We ran DFT (r2SCAN) on KEuHfNbO6 in P4/nmm and found that its magnetic moment is 0.7 μB per atom.
We ran DFT-PBE on NbWCr₂N₂ in P4/nmm ((100) biaxial strain, ε = +0.75%) and found that its volume is 11 Å³ per atom.
We ran HSE06@PBE on Pb2GeSiO8 in P3 (on the lattice of Sn2GeSiO8) and found that its calculated smallest direct gap is 3.066 eV.
When rocksalt TiN in Fm-3m (+1% uniaxial deformation along [001], cell otherwise fixed) is calculated with PET-OMat-S (machine-learned potential) (remark: without LO-TO splitting), the highest zone-center phonon is 484 cm⁻¹.
When YScIn₂N₄ in R-3m (uniaxial strain ∥ [11-20]: -4.5%) is calculated with DFT (LDA), the calculated smallest direct gap is 1.647 eV.
We ran PET-MAD-S 1.6 (machine-learned potential) on Al₂AsSb in R3m and found that its shear modulus (Hill average) is 31.86 GPa, its Young's modulus (Hill average) is 80.73 GPa, its elastic constant C11 is 103.1 GPa, its elastic constant C12 is 35.86 GPa, its elastic constant C13 is 31.16 GPa and its elastic constant C33 is 117.7 GPa.
We ran MACE-MPA-0 (machine-learned potential) on LaYTi2O6 in I-42m and found that its volume is 12 Å³ per atom.
When Si₂GeSn in P-4m2 (uniaxial strain ∥ [110]: -0.8%) is calculated with GFN1-xTB (tight binding), the volume is 25 Å³ per atom.
We ran DFT-PBEsol on Co in Fm-3m and found that its bulk modulus is 243 GPa. When it is measured, the bulk modulus is 182 GPa (300 K).
We ran GFN1-xTB (tight binding) on HfTi₃C₂N₂ in Pmm2 (uniaxial strain ∥ [010]: -3%) and found that its energy relative to the unstrained cell is 10.63 meV/atom and its uniaxial stress, positive in tension is -12.58 GPa.
We ran DFT-PBE on Au₃In₂Sn in C2/m and found that its formation energy is -0.1 eV per atom.
When SnSi4C2Ge3 in Cm is calculated with DFT-PBEsol, the formation energy is 0.2 eV per atom.
When cubic AlP ((110) biaxial strain, ε = -1%) is calculated with PET-OMat-S (machine-learned potential), the volume is 21 Å³ per atom.
We ran DFT-PBEsol on PbZrO₃ in Amm2 ((010) biaxial strain, ε = -0.8%) and found that its calculated smallest direct gap is 2.819 eV.
When Cd₃Hg₃Zn₂Se₈ in Cmm2 (ε_biax = +2.4% in the (001) plane, all other strains zero) is calculated with DFT (r2SCAN), the lowest optical phonon at the zone centre (negative if imaginary) is 21.63 cm⁻¹.
We ran DFT-PBE on AgCdVO4 in Pnma (-1.2% uniaxial strain along [001]) and found that its volume is 14 Å³ per atom. Measurements on unstrained AgCdVO4 (Pnma) find a volume of 13.29 Å³/atom (diffraction).
We ran DFT-PBEsol on Na₃TaNb₂O₉ in Cm (remark: doubtful) and found that its hole mass (harmonic mean over directions) is 1.624 m_e.
We ran DFT-PBEsol on SnGeS₂ in Pm and found that its volume is 21 Å³ per atom.
We ran PET-MAD-S 1.6 (machine-learned potential) on NaAg3I4 in P-43m and found that its lowest optical phonon at the zone centre (negative if imaginary) is 24.55 cm⁻¹.
When W4GeSi7 in Pm is calculated with DFT (LDA), the density of states within about 0.4 eV of the Fermi level is 0.155 states/eV per atom.
We ran PET-OMat-S (machine-learned potential) on Na₂Zn₂CSe in P4mm (uniaxial strain ∥ [001]: -2.4%) and found that its energy relative to the unstrained cell is 2.184 meV/atom and its uniaxial stress, positive in tension is -1.312 GPa.
We ran DFT-PBEsol on Hf₂NbO₆ in P-3m1 and found that its density is 9.586 g/cm³, its mean distance to the nearest neighbour is 2.162 Å, its lattice constant a is 3.536 Å, its lattice constant c is 8.731 Å and its mean distance from the Nb site to its 8 nearest neighbours is 2.156 Å.
We ran SevenNet-l3i5 (machine-learned potential) on LiRh in P-6m2 ((0001) biaxial strain, ε = -3%) (remark: without LO-TO splitting) and found that its highest zone-center phonon is 374 cm⁻¹.
When ZrWTaC₃ in P3m1 is calculated with DFT-PBE (remark: doubtful: it includes the strain energy of another functional's geometry), the formation energy is -0.5 eV per atom.
We ran MACE-MPA-0+D3(BJ) (machine-learned potential) on Sn₂SiGeO₈ in I-4 and found that its shear modulus (Hill average) is 58.52 GPa, its Young's modulus (Hill average) is 160.6 GPa, its elastic constant C11 is 385.8 GPa, its elastic constant C12 is 208.0 GPa, its elastic constant C13 is 145.1 GPa and its elastic constant C33 is 228.0 GPa.
We ran PET-OMAD-S (machine-learned potential) on RuCu3 in P4/mmm (+1.5% shear strain between [110] and [001]) and found that its energy relative to the unstrained cell is 0.792 meV/atom and its shear stress is 1.411 GPa.
We ran DFT-PBEsol on GaScAl₂O₆ in Imm2 and found that its static dielectric constant is 58.
When Fe₃TlTe₃ in P6₃/m is calculated with DFT (LDA), the density of states within about 0.4 eV of the Fermi level is 0.721 states/eV per atom, the spin polarisation near the Fermi level is 37.63 % and the largest spin moment on one atom is 2.009 μB.
We ran GW (G0W0@PBE) on K₃ClI₂ in P-3m1 and found that its calculated smallest direct gap is 6.029 eV.
When HfZrSnSe6 in P3m1 (on the lattice of HfZrSnS6) is calculated with optB88-vdW, the calculated band gap is 0.0 eV.
When FeZnTe2 in P-4m2 (+3.6% uniaxial strain along [110]) is calculated with rev-vdW-DF2 (remark: doubtful), the density of states within about 0.4 eV of the Fermi level is 0.801 states/eV per atom.
When IrPt in C2/m (under 6 GPa pressure) is calculated with DFT-PBE, the longest distance from Pt to its first shell of neighbours is 2.790 Å and the change in volume is -1.923 %.